DFT results

Calculations on In3Ga2P2Sb3 in C2 with PET-MAD-S 1.6 (machine-learned potential) yield a GH of 28.30 GPa, an E_Hill of 72.01 GPa, a VRH Poisson's ratio of 0.272, a Vickers hardness HV from an empirical formula of 4.273 GPa, a longitudinal acoustic velocity (polycrystalline average) of 4.128 km s⁻¹ and a S-wave velocity of the polycrystalline material of 2.309 km s⁻¹.

Calculations on Co2Pt in P-3m1 with WC yield a theoretical band gap Eg of 0.00 eV.

Calculations on Na2TaNbO6 in R3 with MACE-MPA-0 (machine-learned potential) yield a GH of 57.67 GPa, an E_Hill of 147.4 GPa, a single-crystal elastic constant C11 of 208.4 GPa, a single-crystal elastic constant C12 of 68.77 GPa, a single-crystal elastic constant C13 of 64.16 GPa and a single-crystal elastic constant C33 of 186.7 GPa.

Calculations on orthorhombic LaZrAgN in Cmcm with PET-MAD-S 1.6 (machine-learned potential) yield a B0 of 81 GPa.

When unstrained AgInSe2 (I-42d) is measured, the volume is 27.27 Å³/atom (diffraction). Calculations on tetragonal AgInSe2 (biaxial ε∥ = +0.5%, (110) plane) with LDA yield an average volume per atom of 27.3 Å³ per atom.

Calculations on triclinic C14H12N2S4 in P-1 with rVV10 (remark: doubtful: the cell isn't fully relaxed) yield a formation energy from the elements of -0.05 eV per atom.

Calculations on trigonal TiSTe in P3m1 (biaxial ε∥ = +1.2%, (0001) plane) with rev-vdW-DF2 yield an average volume per atom of 23.5 Å³ per atom.

Calculations on MnP-type MoAs (biaxial ε∥ = -1%, (001) plane) with r²SCAN yield a lattice parameter along the a axis of 5.978 Å, a b lattice parameter of 3.346 Å, a cell parameter along the c axis of 6.429 Å, a ρ of 8.825 g/cm^3, an average nearest-neighbor distance of 2.531 Å and a shortest Mo nearest-neighbour distance of 2.531 Å.

With PBEsol+D3, we obtain for CF5NS2 in P-1 a theoretical band gap Eg of 2.62 eV.

Calculations on monoclinic ZrPtGe4 in P2/m with LDA (remark: doubtful: it includes the strain energy of another functional's geometry) yield a formation energy from the elements of -0.17 eV per atom.

Calculations on cubic Ba2MnTeO6 in Fm-3m with WC yield a magnetic moment per atom of 0.50 Bohr magnetons per atom.

Calculations on rhombohedral Mg2MoInO6 in R3 (biaxial ε∥ = +2%, (0001) plane) with r²SCAN yield an average volume per atom of 11.3 Å³ per atom.